First-principles data

Task: estimate the DFT (PBE) result for tetragonal Cs2PbSnI6 (space group P4/mmm) (remark: without LO-TO splitting).
Answer: top zone-centre optical mode 109 1/cm

Task: estimate the PET-OMAD-S+D3(BJ) (machine-learned potential) result for InGa4Sb5 (space group I-4m2) (remark: without LO-TO splitting).
Answer: top zone-centre optical mode 224 1/cm

Task: estimate the DFT (PBE) result for orthorhombic SnSi7 (space group Pmm2) (keeping the GeSi7 lattice) (remark: without LO-TO splitting).
Answer: top zone-centre optical mode 521 1/cm

Task: estimate the DFT (PBEsol) result for skutterudite NiAs3 (remark: without LO-TO splitting).
Answer: top zone-centre optical mode 274 1/cm

Q: What does PET-OMat-S (machine-learned potential) give for rhombohedral Ag2VNbO6 (space group R3) (remark: without LO-TO splitting)?
A: The top zone-centre optical mode is 822 1/cm.

Q: What does DFT (PBEsol) give for an isolated sheet of ZrSSe (in-plane strain: +1%, biaxial) (remark: without LO-TO splitting)?
A: The top zone-centre optical mode is 313 1/cm.

Q: What does GFN1-xTB (tight binding) give for SnGeSi6 (space group R3m) (+1.2% biaxial strain in the (0001) plane) (remark: without LO-TO splitting)?
A: The top zone-centre optical mode is 446 1/cm.

Q: What does r2SCAN meta-GGA give for galena (PbS) (space group Fm-3m) (remark: without LO-TO splitting)?
A: The top zone-centre optical mode is 65 1/cm.
Experimentally, it has a highest zone-centre phonon of 65 cm⁻¹ (at 300 K).

Q: What does DFT-LDA give for hexagonal InGaSe2 (space group P-6m2) (remark: without LO-TO splitting)?
A: The top zone-centre optical mode is 298 1/cm.

Q: What does DFT (PBE) give for HfZr3O8 (space group Immm) (remark: without LO-TO splitting)?
A: The top zone-centre optical mode is 753 1/cm.

Task: estimate the non-SCC DFTB (tight binding) result for wurtzite BN (remark: without LO-TO splitting).
Answer: top zone-centre optical mode 962 1/cm
In the lab, BN (hexagonal, P63/mmc) shows a highest zone-centre phonon of 1370 cm⁻¹ (Lorentz oscillator parameters from literature infrared data).

Task: estimate the DFT (PBE) result for hexagonal LiI (remark: without LO-TO splitting).
Answer: top zone-centre optical mode 291 1/cm
Experiment gives LiI (Fm-3m) a highest zone-centre phonon of 144 cm⁻¹ (film, far-infrared transmission).

Q: What does DFT (PBEsol) give for orthorhombic BaI2 (space group Pnma) (+4.5% biaxial strain in the (001) plane) (remark: without LO-TO splitting)?
A: The top zone-centre optical mode is 118 1/cm.

Q: What does PET-OMat-S (machine-learned potential) give for Fe2CoMn (space group R3m) (remark: without LO-TO splitting)?
A: The top zone-centre optical mode is 265 1/cm.

Q: What does revPBE give for cubic CoPt (space group Pm-3m) (remark: without LO-TO splitting)?
A: The top zone-centre optical mode is 189 1/cm.

Q: What does PET-MAD-S 1.6 (machine-learned potential) give for trigonal Hg2SSe (space group P3m1) ((0001) biaxial strain, ε = -3.6%) (remark: without LO-TO splitting)?
A: The top zone-centre optical mode is 263 1/cm.

Q: What does PBE+D3(BJ) give for SnSSe (space group P63mc) (+1.6% biaxial strain in the (0001) plane, other dimensions held) (remark: without LO-TO splitting)?
A: The top zone-centre optical mode is 305 1/cm.

Task: estimate the DFT (PBEsol) result for KBr (space group Fm-3m) (on the lattice of KCl) (remark: without LO-TO splitting).
Answer: top zone-centre optical mode 154 1/cm
As measured, unstrained KBr (rock-salt, Fm-3m) has a zone-centre TO phonon of 113 cm⁻¹ (single crystal, from assignment of second-order Raman spectra).

Q: What does DFT (PBE) give for CdSnN2 (space group P-4m2) (remark: without LO-TO splitting)?
A: The top zone-centre optical mode is 543 1/cm.

Task: estimate the PET-OMat-S (machine-learned potential) result for TiWRh2 (space group P4/mmm) (remark: without LO-TO splitting).
Answer: top zone-centre optical mode 250 1/cm

Task: estimate the SevenNet-0 (machine-learned potential) result for orthorhombic Cu2InGaO4 (space group Imm2) (remark: without LO-TO splitting).
Answer: top zone-centre optical mode 712 1/cm

Task: estimate the SevenNet-0 (machine-learned potential) result for Pb2Ti2P3F3 (space group Pmmm) (remark: without LO-TO splitting).
Answer: top zone-centre optical mode 394 1/cm

Task: estimate the DFT (PBEsol) result for cubic Al4Sb3P (space group P-43m) (remark: without LO-TO splitting).
Answer: top zone-centre optical mode 363 1/cm

Task: estimate the PET-OMAD-S (machine-learned potential) result for orthorhombic PdAuSb8 (space group C222) (remark: without LO-TO splitting).
Answer: top zone-centre optical mode 124 1/cm